revTPSS gives HfNbTi2O8 [Pm, #6] a largest spin moment on one atom of 0.297 μB.
HSE06 hybrid DFT predicts that ZrMoS4 [P2/m] has a largest spin moment on one atom of 1.341 μB.
PBE+U predicts that Sr2TiMnO6 [P4/mmm, #123] (remark: not the ground state) has a largest spin moment on one atom of 3.018 μB.
PBE+U gives Li5VP2O9 [I4/mcm, #140] ((100) biaxial strain, ε = +1%) a largest spin moment on one atom of 1.888 μB.
PBE+U predicts that Cs3Mn2F9 [P63/mmc, #194] has a largest spin moment on one atom of 3.960 μB.
PBE+U gives Ag2MnCoO3 [P212121] a largest spin moment on one atom of 4.540 μB.
DFT (PBE) gives MgCo3O4 [Cm] a largest spin moment on one atom of 2.534 μB.
PBE+U gives Mn3FeSi2O8 [P21, #4] a largest spin moment on one atom of 4.640 μB.
DFT (PBEsol) predicts that Na3MnCPO7 [P21/m] (+1% uniaxial strain along [001]) has a largest spin moment on one atom of 4.475 μB, an energy relative to the unstrained cell of 0.347 meV/atom and a uniaxial stress, positive in tension of 1.000 GPa.
DFT (PBE) gives La3Co4In2Sn2 [Immm] a largest spin moment on one atom of 1.450 μB.
PBE+U gives LiCrVO5 [Pmn21, #31] a largest spin moment on one atom of 2.020 μB.
SCAN predicts that Na6MnTe4 [P63mc, #186] (AFM stacking of FM (0001) layers) has a largest spin moment on one atom of 4.188 μB.
r2SCAN meta-GGA gives BaMn2Ge2O7 [Cmcm, #63] a largest spin moment on one atom of 4.480 μB.
HSE06+D3(BJ)-ATM predicts that LaSc2RuO6 [R3] (+2.25% shear strain between [0001] and [1-100]) has a largest spin moment on one atom of 0.647 μB.
DFT (PBEsol) gives GdCuPb [P63/mmc, #194] a largest spin moment on one atom of 6.963 μB.
DFT (PBE) gives strontium manganese trioxide [P63/mmc, #194] (AFM stacking of FM (0001) layers) a largest spin moment on one atom of 2.229 μB and an energy relative to the ferromagnetic start of -233.8 meV per Mn atom. Experiment gives SrMnO3 (Pm-3m) an ordered moment of 2.6 μB (for Mn, 77 K, neutron diffraction).